Simulation summary

Formula  Space group  System  Functional  Remark  Calculated energy band gap [eV]  measured
B2 C2 La3 N2  #12  -1% biaxial strain parallel to (100)  WC  -  0.0  -
SrV10O15  Cmce  -  r2SCAN  doubtful: so small a gap may close between the k-points  0.1  -
ZnTiBr6  Fm-3m  -  TASK  -  1.3  -
Cr2 Mn1  #12  +3% biaxial strain parallel to (010)  LDA  -  0.0  -
Al2 C6 Cl10 N2 S4  #2  under 1 GPa  LDA  -  0.8  -
Tl6 Zr1  #225  using the ZrIn6 cell parameters  MS2  -  0.0  -
Cs1 K1 Na1 Sb1  #164  -  LDA  -  0.6  -
Al4 Fe2 Mn1  #166  -  MS-PBEl  -  0.0  -
C4 F4 N4 S1 Se3 Sn4  #6  -0.75% biaxial strain parallel to (001)  HSE06  -  3.3  -
Co2 Si2 Y1  #139  under 5 GPa  r2SCAN  -  0.0  -
C12H4N4S3  Pna21  at 1.5 GPa  HSE06+D3(BJ)  -  1.8  -
ferric arsenate  #88  under 6 GPa  PBEsol+DMFT  -  4.8  -
Mg4PbP2Sb2  P4/mmm  -  PBEsol  -  0.0  -
Ge1 Hf1 Pt1  #62  +0.5% biaxial strain parallel to (010)  HSE12s  -  0.0  -
Ca2 O1 Po1  #129  -  RS-DDH  -  2.7  -
C6H12N2O4  #2  under 1 GPa  LDA  -  3.1  -
C8H18N4O6  #14  under 1 GPa  HSE06+D3(BJ)  -  5.2  -
Br6 Rb2 U1  #225  +4.5% biaxial strain parallel to (001)  r2SCAN  -  0.7  -
Hg3ZnSe4  Amm2  +1.5% biaxial strain in the (100) plane  HSE06  -  0.2  -
W5Si3  I4/mcm  +0.8% biaxial strain in the (110) plane  HSE06  -  0.0  unstrained W5Si3 (I4/mcm): band gap 0 eV (a metal, no gap)
Co4 Sn1 U1  #216  under uniaxial strain of +1.5% in the [111] direction  r²SCAN+SOC  -  0.0  -
HCl  I4mm  at 1.5 GPa  LDA  -  4.0  -
O1 Se2 Si1 Sr1  #19  -  HSE06  -  4.4  -
AgAuCl4  C2/m  +3% uniaxial strain along [001]  rev-vdW-DF2  -  0.4  -